DFT results

Compound; Symmetry; Case; observed; Theory; Result
rhombohedral LaFeO3; -; +2.4% biaxial strain parallel to (0001), zero out-of-plane strain; unstrained LaFeO3 (Pnma): ordered moment = 4.4 μB (for Fe, 110 K, neutron powder diffraction); GGA-PBEsol; "density of states N(E) averaged over approximately E_F ± 0.2 eV 0.558 states/eV per atom; spin polarisation of the electronic states near the Fermi level -60.79 %; largest local magnetic moment (spin contribution) 2.752 μB"
orthorhombic Ge7C; Amm2, #38; biaxial ε_∥ = +1.6%, (001) plane; -; r2SCAN meta-GGA; "density of states N(E) averaged over approximately E_F ± 0.2 eV 0.106 states/eV per atom; strain-induced change in total energy 4.715 meV/atom; average in-plane normal stress (+ tensile, − compressive) 2.280 GPa"
monoclinic Pd4AuIn intermetallic; C2/m, #12; at p = 6 GPa; -; HSE06 hybrid DFT; density of states N(E) averaged over approximately E_F ± 0.2 eV 0.285 states/eV per atom
tetragonal TaMnRu2 intermetallic; P4/mmm, #123; -; -; optB86b-vdW; "density of states N(E) averaged over approximately E_F ± 0.2 eV 0.521 states/eV per atom; mean Fermi speed 3.745 10⁵ m/s; spin polarisation of the electronic states near the Fermi level 52.57 %; largest local magnetic moment (spin contribution) 3.298 μB"
tetragonal Ir5Rh3 intermetallic; P4/mmm, #123; -; -; DFT-LDA; density of states N(E) averaged over approximately E_F ± 0.2 eV 1.017 states/eV per atom
tetragonal AgCuAl2 intermetallic; I-4m2, #119; with the lattice vectors of AgCuZn2; -; DFT-LDA; "density of states N(E) averaged over approximately E_F ± 0.2 eV 0.342 states/eV per atom; mean Fermi speed 8.928 10⁵ m/s"
trigonal Cd3STe2; P-3m1, #164; with the lattice vectors of Ca3STe2; -; MS-B86bl; density of states N(E) averaged over approximately E_F ± 0.2 eV 0.372 states/eV per atom
orthorhombic Mn2B2Si; Cmmm, #65; -; -; r2SCAN meta-GGA; density of states N(E) averaged over approximately E_F ± 0.2 eV 0.342 states/eV per atom
orthorhombic tantalum ruthenium nitride (TaRuN2); Pmm2, #25; -; -; LDA+SOC; "density of states N(E) averaged over approximately E_F ± 0.2 eV 0.349 states/eV per atom; mean Fermi speed 4.219 10⁵ m/s"
tetragonal MoRh3Zn2 intermetallic; P4/mmm, #123; -; -; r2SCAN meta-GGA; "density of states N(E) averaged over approximately E_F ± 0.2 eV 0.588 states/eV per atom; polarization-averaged intraband plasma energy 5.937 eV; basal-plane Drude plasma energy ħω_p 6.492 eV; Drude plasma energy ħω_p along the c axis 4.632 eV; direction-averaged ρλ 8.470 10⁻¹⁶ Ω m²; basal-plane resistivity scaling figure of merit (ρ_0λ) 7.054 10⁻¹⁶ Ω m²"
trigonal Ag2GeSTe2; P3m1, #156; -; -; M06-SX; density of states N(E) averaged over approximately E_F ± 0.2 eV 0.439 states/eV per atom
orthorhombic ScNiCu intermetallic; Cmcm, #63; -; -; HSE03; density of states N(E) averaged over approximately E_F ± 0.2 eV 0.545 states/eV per atom
cubic ZrPtCuAl intermetallic; F-43m, #216; -; -; GGA-PBEsol; "density of states N(E) averaged over approximately E_F ± 0.2 eV 0.373 states/eV per atom; mean Fermi speed 3.728 10⁵ m/s; VRH shear modulus G 27.91 GPa; E_VRH 79.36 GPa; stiffness matrix element C11 192.8 GPa; stiffness matrix element C12 156.8 GPa"
cubic CrMn2Ga intermetallic; Fm-3m, #225; biaxial ε_∥ = +2.4%, (001) plane; -; DFT-LDA; "density of states N(E) averaged over approximately E_F ± 0.2 eV 1.063 states/eV per atom; mean Fermi speed 2.441 10⁵ m/s; spin polarisation of the electronic states near the Fermi level -40.23 %; largest local magnetic moment (spin contribution) 3.181 μB"
orthorhombic Ba2Ru2RhAuB4; C222, #21; -; -; r2SCAN meta-GGA; density of states N(E) averaged over approximately E_F ± 0.2 eV 0.187 states/eV per atom
tetragonal PtNi4 intermetallic; I4/m, #87; -; -; PBEsol+SOC; "density of states N(E) averaged over approximately E_F ± 0.2 eV 1.578 states/eV per atom; largest local magnetic moment (spin contribution) 0.626 μB; highest atom-resolved orbital moment m_L in absolute value 0.106 μB"